With HSE06 hybrid DFT, we obtain for Mg2MnNb2O8 [C2/c, #15] (remark: without scattering by spins) a κ_lat (a axis, 300 K, HSE06 BTE) of 3.61 W/m·K, a κ_L along b at 300 K (BTE, HSE06) of 3.82 W/m·K, a c-axis κ_l at T = 300 K obtained by solving the BTE at the HSE06 level of 5.53 W/m·K, an average lattice thermal conductivity without isotope scattering at 300 K from the Boltzmann transport equation using HSE06 of 4.33 W/m·K and a κ_L along the highest-κ_L direction (BTE, HSE06, 300 K) of 5.60 W/m·K.
With Boltzmann equation in PET-MAD, on a structure that the potential relaxed and DFT didn't, we obtain for ZrGeO4 (zirconium germanate) [I4_1/a, #88] (temperature: 300, grain: 20) a mean phonon thermal conductivity κ_ph at 300 K and 20 nm grain size from the Boltzmann transport equation with a machine-learned interatomic potential of 5.67 W/m·K.
With phonons alone in r2SCAN, at 300 K, we obtain for Ca2YN2 [P-3m1, #164] (spin-orbit: if heavy) a resistivity due to phonon scattering at 300 K, calculated with the r2SCAN functional and any correction for spin-orbit interaction of 8.94 μΩ·cm and a conduction-electron mean free path at 300 K calculated with r2SCAN plus any correction for spin-orbit interaction of 52.7 nm.
With perturbation theory (r2SCAN), we obtain for ordered Cd0.5Zn0.5Sb [P2_1/c, #14] (temperature: 600, bands: hse06, carriers: electrons, doping: 19) an electronic dielectric constant supplied to AMSET of 21.7.
Calculations on Cr2O3 [Pbcn] with r2SCAN+U yield a max. atomic moment of 2.38 μB, a magnetic polarization J of 0.00 T and a min(E_non-FM) − E_FM of -19 meV per magnetic atom. Measurements on Cr2O3 (R-3c) find an ordered moment of 2.48 μB (for Cr, by spherical neutron polarimetry).
With r2SCAN meta-GGA, we obtain for InAlSi2O6 [I4_1/a, #88] a mean atomic volume of 15.3 Å^3/atom.
With BSE on r2SCAN, we obtain for SiCF8 [P-43m, #215] a carbon K-edge XANES linear dichroic signal of 0.00 Mb and a Bethe-Salpeter exciton binding energy E_b of the first C 1s absorption peak of 5.1 eV.
With r2SCAN+D4, we obtain for hexagonal Sb2Te [P-3m1, #164] a width of the hyperbolic energy window of 0.00 eV, a chroma of 0.0, a CIELAB lightness of 94, an a* (+ red, − green) of 0.00, a b* value of 0.0 and a flat-surface absorptance averaged over the solar spectrum of 17 %.